Calculated properties

PdNi6AuIn4 (space group Pmm2) (+1.6% biaxial strain in the (001) plane) was studied in DFT-PBE, where its volume per atom equals 17 Å3/atom. SnSi3O8 (space group Immm) (-3% biaxial strain in the (010) plane) was studied in DFT-PBE, where its volume per atom equals 9 Å3/atom. Within MACE-MPA-0 (machine-learned potential), TaWMo2Se8 (space group P3m1) (remark: doubtful: it includes the strain energy of another functional's geometry) is found to have an E_f of -0.7 eV/atom. Within DFT (r2SCAN), CeCdCuO4 (space group I4mm) (+1% uniaxial strain along [110]) is found to have a DOS near EF (about ±0.2 eV) of 0.122 states/eV per atom, a strain energy of 0.990 meV per atom and a uniaxial normal stress (compression negative) of 2.785 GPa. Within PW91, YAlN2 (space group P4/mmm) is found to have an elastic tensor component C33 of 339.4 GPa and an elastic tensor component C44 of 146.7 GPa. ordered YRe2Si0.5Ge0.5C (space group Amm2) was studied in SCAN, where its DOS near EF (about ±0.2 eV) equals 0.471 states/eV per atom. Within AM05, ScZnAlO4 (space group R3m) is found to have an electron band mass of 0.32 mₑ. Within DFT-PBE, Pt (space group Fm-3m) (-1.2% biaxial strain in the (111) plane) is found to have a Fermi-level density of states of 1.803 states/eV per atom and a mean magnitude of the group velocity on the Fermi surface of 4.360 10⁵ m/s. Within DFT (LDA), 3R-InSe (remark: without LO-TO splitting) is found to have a top zone-centre optical mode of 230 cm⁻¹. When it is measured, the highest zone-centre phonon is 227 cm⁻¹ (gamma (layered), Raman). MnGa2SiO6 (space group P-6m2) was studied in PET-OMat-S (machine-learned potential), where its elastic tensor component C11 equals 190.8 GPa, its elastic tensor component C12 equals 242.6 GPa, its elastic tensor component C13 equals 46.87 GPa, its elastic tensor component C33 equals 119.6 GPa and its elastic tensor component C44 equals 39.57 GPa. Within SevenNet-l3i5 (machine-learned potential), LuAlTa2O8 (space group P2) is found to have a B0 of 183 GPa. MgVO3 (space group Cmcm) was studied in DFT (r2SCAN), where its theoretical Eg equals 1.8 eV. Ta3SbO10 (space group P4mm) was studied in DFT-PBE, where its theoretical Eg equals 1.3 eV. Within DFT (LDA), BaPbOS (space group R3m) is found to have a theoretical Eg (direct) of 1.804 eV. Within DFT (LDA), ordered In0.75Ga0.25Se0.5S0.5 (space group P3m1) (remark: doubtful: the gap is so narrow that the bands may be inverted) is found to have an electron band mass of 0.07 mₑ. Within PBE+D3(BJ), 2H-WSe2 (space group P63/mmc) (-2% biaxial strain in the (0001) plane) is found to have an electron band mass of 0.40 mₑ. SiGe (space group C2/m) (-0.75% biaxial strain in the (100) plane) was studied in Tersoff (force field), where its strain energy equals 1.447 meV per atom and its avg. in-plane stress (+ = tension) equals -1.467 GPa. Within GW (G₀W₀@PBEsol), LiNbO3 (space group Amm2) is found to have a theoretical Eg (direct) of 5.131 eV. As measured, LiNbO3 (R3c) has a smallest direct gap of 3.8 eV (single crystal, optical absorption). SnReS4 (space group P-6m2) was studied in r2SCAN+D3(BJ), where its DOS near EF (about ±0.2 eV) equals 0.329 states/eV per atom. Li2BeSiO4 (space group C2221) (-1.5% biaxial strain in the (001) plane) was studied in DFT-PBEsol, where its harmonic mean of the directional hole effective masses equals 2.101 mₑ, its strain energy equals 2.338 meV per atom and its avg. in-plane stress (+ = tension) equals -2.411 GPa. Within rev-vdW-DF2, TlSe-type In0.5Ga0.5Te (space group I4/mcm) is found to have a relative energy vs. the P3m1 polymorph of -2.05 meV per atom. Within HSE06@PBE, KTaO3 (space group R-3) is found to have a theoretical Eg (direct) of 6.520 eV. Experiment gives KTaO3 (Pm-3m) a smallest direct gap of 4.15 eV (295 K, spectroscopic ellipsometry). Within DFT-PBE, ZrSi3C2Ge2 (space group P3m1) (remark: doubtful: it includes the strain energy of another functional's geometry) is found to have an E_f of 0.1 eV/atom. Within GLLB-SC, ordered ZnS0.75Te0.25 (space group Cm) (at 2 GPa) (remark: doubtful) is found to have a harmonic mean of the directional hole effective masses of 0.372 mₑ.